DFT results

TlRbAu2O4 [Amm2] (on the lattice of CsRbAu2O4) was studied in PBEsol, where its theoretical band gap E_g equals 1.28 eV.
Within HSE06@PBE, Mg2ZnO3 [P3m1] (P3m1 ordered phase, 17% dissimilar pairs) is found to have a theoretical direct gap E_g,dir of 3.691 eV.
NaHNb2O6 [R3] was studied in HSE06@PBE, where its theoretical direct gap E_g,dir equals 4.758 eV.
Within PBE, HfCrN2 [P-6] is found to have a density of states within about 0.4 eV of the Fermi energy of 0.460 states/eV per atom.
Within PBE, Sn2GeSi5 [Cm] (remark: doubtful) is found to have a Hill shear modulus of 39.73 GPa, a Young's modulus (Voigt–Reuss–Hill average) of 98.70 GPa, a Voigt-Reuss-Hill Poisson ratio ν_VRH of 0.242, a Vickers hardness (empirical model) of 6.000 GPa, a longitudinal wave velocity of the polycrystalline aggregate of 5.524 km s⁻¹ and a S-wave velocity of the polycrystalline material of 3.222 km s⁻¹.
InGaPSb [P3m1] (+1% equibiaxial strain in (0001)) was studied in r²SCAN+D3(BJ), where its theoretical direct gap E_g,dir equals 0.313 eV.
PtCo3Si4 [Amm2] (+1% biaxial strain in the (010) plane) was studied in PBE, where its magnetic moment per atom equals 0.20 μB/atom.
TiCo2Al [P4/mmm] (uniaxial strain ∥ [001]: -2.4%, transverse dimensions constant) was studied in PBEsol, where its wavenumber of the lowest-lying optical phonon at the Brillouin zone centre (negative if imaginary) equals 207.6 1/cm.
Within PET-OMat-S (machine-learned potential), Tl2NiPbTe4 [I-42m] is found to have a ΔE_f of -0.13 eV atom⁻¹.
Within LAK, Mg3Cd2O5 [I4/mmm] (+1.2% equibiaxial strain in (100)) is found to have a theoretical direct gap E_g,dir of 2.945 eV.
Pb4C3Ge [P-4m2] (-1% equibiaxial strain in (001)) was studied in r2SCAN (remark: doubtful), where its ΔE vs. the undeformed cell equals 1.515 meV per atom.
Within PBE, WHfCSi [R3m] (using the WTiCSi cell parameters) is found to have a density of states within about 0.2 eV of the Fermi energy of 0.550 states/eV per atom and an average Fermi velocity of 4.193 10⁵ m/s.
Hf3Ti2CrN6 [Pm] was studied in PBEsol, where its ΔE_f equals -1.70 eV atom⁻¹.
Experiment gives PbTiO3 (P4mm) a volume of 12.68 Å³/atom (298 K, diffraction). Within PET-OMAD-S (machine-learned potential), tetragonal PbTiO3 [P4mm] is found to have an atomic volume of 12.6 A^3/atom.
Ca2BiNbO6 [Pmm2] was studied in PBE, where its theoretical band gap E_g equals 1.44 eV.
WReSe4 [P-6m2] was studied in PBE+D3(BJ), where its atomic volume equals 19.6 A^3/atom.
Within SevenNet-l3i5 (machine-learned potential), rock-salt MgS [Fm-3m] (-1.5% uniaxial strain along [001], other dimensions held) is found to have a ΔE vs. the undeformed cell of 1.632 meV per atom and a uniaxial stress (tension positive) of -1.999 GPa.
HfZrVN3 [P3m1] was studied in SevenNet-0 (machine-learned potential) (remark: without LO-TO splitting), where its highest optical phonon frequency at Γ equals 542 1/cm.
CuAgB2H8 [P3m1] was studied in PBEsol, where its atomic volume equals 8.9 A^3/atom.
KSr2AsI2 [P-6m2] was studied in PET-MAD-S 1.6 (machine-learned potential) (remark: without LO-TO splitting), where its highest optical phonon frequency at Γ equals 173 1/cm.
Ag2TaAsO6 [R-3] was studied in PBE, where its theoretical direct gap E_g,dir equals 1.413 eV.
InSbPAs [Pmm2] (-0.75% biaxial strain in the (010) plane) was studied in PBEsol, where its longest center-to-vertex distance in the P coordination polyhedron equals 2.921 Å and its ε_⊥ (normal to the (010) plane) equals 0.315 %.
Within HSE06@PBE, scheelite strontium tungstate [I41/a] (-1.5% equibiaxial strain in (001)) is found to have a theoretical band gap E_g of 6.29 eV.
Measurements on PbS (Fm-3m) find a formation enthalpy of -100 kJ/mol (298 K). rock salt lead sulfide was studied in PBE, where its ΔE_f equals -0.56 eV atom⁻¹.
Within SevenNet-l3i5 (machine-learned potential), Cs4GaNbBr12 [R-3m] is found to have a second-order elastic constant C44 of 2.44 GPa, a Voigt-Reuss-Hill Poisson ratio ν_VRH of 0.305, a longitudinal wave velocity of the polycrystalline aggregate of 1.703 km s⁻¹, a S-wave velocity of the polycrystalline material of 0.902 km s⁻¹ and a Θ_D (elastic) of 87.72 K.
Within LDA, Rh4PbAs [R-3m] (remark: doubtful: it includes the strain energy of another functional's geometry) is found to have a ΔE_f of -0.02 eV atom⁻¹.
In experiments on InP (F-43m), the shear modulus is 34.3 GPa (isotropic average of measured elastic constants), the Young's modulus is 89 GPa, the C11 is 101.1 GPa (298 K), the C12 is 57.6 GPa (cubic ZnS structure), the C44 is 46 GPa and the Poisson's ratio is 0.292 (isotropic average of measured elastic constants). Within SevenNet-0 (machine-learned potential), zinc-blende InP [F-43m] is found to have a Hill shear modulus of 31.05 GPa, a Young's modulus (Voigt–Reuss–Hill average) of 79.12 GPa, a second-order elastic constant C11 of 94.87 GPa, a second-order elastic constant C12 of 40.17 GPa, a second-order elastic constant C44 of 33.79 GPa and a Voigt-Reuss-Hill Poisson ratio ν_VRH of 0.274.
Within PBEsol, La2FeP2Se [P-6m2] is found to have a density of states within about 0.2 eV of the Fermi energy of 0.637 states/eV per atom, a spin polarisation in the vicinity of the Fermi level of -99.50 % and a maximum local spin moment of 3.250 μB.
MgZnCl4 [C2/m] (+3.6% biaxial strain in the (100) plane) was studied in CHGNet 0.3.0+D3(BJ) (machine-learned potential), where its atomic volume equals 22.6 A^3/atom.
La2TiGaO6 [P4/mmm] (using the La2TiScO6 cell parameters) was studied in PBEsol, where its ⟨d_NN⟩ equals 2.136 Å and its average nearest-neighbor distance at the 6-coordinate Ga site equals 1.976 Å.
Within PET-OMAD-S (machine-learned potential), AuAg9In2 [Cmmm] is found to have a ΔE_f of -0.05 eV atom⁻¹.
Within PBE, PdNi3 [P4/mmm] (-2.4% [110] uniaxial strain) is found to have a density of states within about 0.2 eV of the Fermi energy of 1.713 states/eV per atom, a spin polarisation in the vicinity of the Fermi level of -78.15 %, a maximum local spin moment of 0.747 μB, a ΔE vs. the undeformed cell of 3.188 meV per atom and a uniaxial stress (tension positive) of -3.417 GPa.